r²SCAN+rVV10 run on rhombohedral AlScYLaO6 (space group R3, rhombohedral), uniaxial strain ε = -0.5% along [11-20] (remark: doubtful) finished: electron effective mass = 1.30 m0
r²SCAN+rVV10 run on monoclinic C8H18P2O4 (space group C2/m, monoclinic) (remark: doubtful: the cell isn't fully relaxed) finished: directionally averaged hole effective mass (harmonic mean) = 4.339 m0
DFT-r2SCAN run on rhombohedral InCaBr3 (space group R3m, rhombohedral) finished: volume = 37 A^3/atom
WC run on tetragonal CoLaAs2 (space group P4/nmm, tetragonal), keeping the LaCoSb2 lattice finished: electronic density of states near the Fermi level (within about 0.2 eV) = 0.589 states/eV per atom, spin polarisation near the Fermi level = 1.52 %, largest on-site spin moment = 1.006 μ_B
OFR2 run on hexagonal GaRhZr (space group P-6m2, hexagonal) finished: electronic density of states near the Fermi level (within about 0.2 eV) = 0.698 states/eV per atom, average vF = 4.588 10⁵ m/s, total energy with respect to the P-62m structure = 99.99 meV atom⁻¹
MS-PBEl run on hcp Ru (space group P63/mmc, hexagonal) finished: calculated electronic band gap = 0.0 eV; vs lab value: band gap = 0 eV (a metal, no gap)
evGW0@r²SCAN run on tetragonal GeSe2 (space group I-42d, tetragonal), keeping the GeS2 lattice finished: calculated Eg (direct) = 2.048 eV; vs lab value: unstrained GeSe2 (P21/c): band gap = 2.5 eV (crystalline)
DFT (LDA) run on Nb2Co3Cu (space group R-3m), +2% biaxial strain in the (10-10) plane finished: electronic density of states near the Fermi level (within about 0.2 eV) = 1.486 states/eV per atom
HSE06+D3(BJ) run on monoclinic Ta2Nb2S7Te (space group Pm, monoclinic), keeping the Nb2Re2S7Te lattice finished: calculated electronic band gap = 0.0 eV
DFT (LDA) run on Bi2O2ClBr, atomically thin sheet, biaxially strained in plane by -1% finished: ionization potential (IP) = 7.6 eV
MACE-MPA-0 (machine-learned potential) run on trigonal Pb3GeSn2 (space group P3m1, trigonal) (remark: without LO-TO splitting) finished: highest-frequency Γ mode without LO–TO splitting = 171 cm⁻¹
DFT-PBEsol run on tetragonal Ag2Au5Zr (space group I4/mmm, tetragonal) (remark: doubtful: two programs disagree under PBEsol) finished: refractive index n (λ = 589 nm) = 3.138, optical extinction coefficient at a wavelength of 589 nm = 3.464, refractive index n (λ = 193 nm) = 1.301
OFR2 run on orthorhombic Bi2SnHg (space group Pmmn, orthorhombic) finished: electronic density of states near the Fermi level (within about 0.2 eV) = 0.491 states/eV per atom
DFT-PBEsol run on La3Mg4Lu (space group P4/mmm), +1.5% biaxial strain in the (001) plane finished: volume = 29 A^3/atom
SCAN run on HfRh6Ga (space group P4/mmm) finished: electronic density of states near the Fermi level (within about 0.2 eV) = 0.754 states/eV per atom
rev-vdW-DF2 run on monoclinic W4Se5Te3 (space group Cm, monoclinic), uniaxial strain ε = +2.4% along [010] finished: directionally averaged hole effective mass (harmonic mean) = 1.014 m0, total energy per atom referenced to zero strain = 5.816 meV atom⁻¹, uniaxial stress σ (positive in tension) = 3.391 GPa
DFT (LDA) run on V5Cr4 (space group I4/mmm) finished: electronic density of states near the Fermi level (within about 0.2 eV) = 0.950 states/eV per atom
DFT-r2SCAN run on tetragonal Y2O2Te (space group I4/mmm, tetragonal), +2% biaxial strain parallel to (110) finished: cell parameter a = 3.944 Å, c = 12.71 Å, mass density = 5.668 g/cc, average nearest-neighbor distance = 2.492 Å, shortest Y–X distance (X in the first shell) = 2.251 Å, longest Y bond length in the first coordination shell = 2.251 Å
MACE-MPA-0 (machine-learned potential) run on orthorhombic CuPd2Cr (space group Fmmm, orthorhombic) finished: polycrystalline shear modulus in the Voigt-Reuss-Hill approximation = 63.22 GPa, aggregate Young's modulus Y (VRH) = 164.8 GPa, maximum zone-centre phonon frequency ω_max of the modelled cell = 210.3 cm⁻¹, ν (Hill average) = 0.304, polycrystalline longitudinal sound velocity = 4.868 km/s, polycrystalline transverse sound velocity = 2.585 km/s
vdW-DF2 run on monoclinic Zn4CaSr3O8 (space group Pm, monoclinic) (remark: doubtful: it includes the strain energy of another functional's geometry) finished: E_f = -2.6 eV per atom
DFT-r2SCAN run on monoclinic SnBa2Se2S2 (space group P21/m, monoclinic) finished: electron effective mass = 0.43 m0
rMS-RPBEl run on cubic ZnCoIrTa (space group F-43m, cubic) finished: E_f = -0.4 eV per atom
DFT-PBEsol run on NaLaSi2O6 (space group P4/mmm) finished: softest optical mode frequency at q = 0 (negative if unstable) = 156.1 cm⁻¹
PET-MAD-S 1.6 (machine-learned potential) run on orthorhombic Al3Cu3Ni3NbTi2 (space group Imm2, orthorhombic), at a pressure of 15 GPa finished: volume = 12 A^3/atom
DFT-r2SCAN run on tetragonal PbCo4Sc5 (space group P4/mmm, tetragonal) (remark: doubtful) finished: orbital magnetic moment μL of the most magnetic species = 0.043 μ_B
MACE-MPA-0 (machine-learned potential) run on monoclinic Pt4BSi (space group C2/m, monoclinic) finished: E_f = -0.4 eV per atom
DFT-r2SCAN run on tetragonal GaBiAg2S4 (space group I-42m, tetragonal), keeping the Ag2InGaS4 lattice finished: calculated electronic band gap = 0.8 eV
vdW-DF3-opt2 run on monoclinic SrN6 (space group P21/m, monoclinic) finished: volume = 14 A^3/atom
DFT-r2SCAN run on tetragonal Pd4MnTiHf6 (space group I4mm, tetragonal), sheared by +3% between the [110] and [001] axes (remark: not the ground state; doubtful) finished: electronic density of states near the Fermi level (within about 0.4 eV) = 0.689 states/eV per atom, spin polarisation near the Fermi level = 5.66 %, largest on-site spin moment = 3.658 μ_B
DFT-r2SCAN run on rhombohedral MgPb3Se4 (space group R-3m, rhombohedral), uniaxial strain ε = -1.5% along [1-100] finished: volume = 27 A^3/atom
DFT-PBEsol run on orthorhombic Ga5PAs4 (space group Imm2, orthorhombic), +3% biaxial strain parallel to (001) finished: volume = 23 A^3/atom
DFT-r2SCAN run on tetragonal Pb4Au3CuLa2 (space group P-4m2, tetragonal) (remark: doubtful) finished: electronic density of states near the Fermi level (within about 0.2 eV) = 0.347 states/eV per atom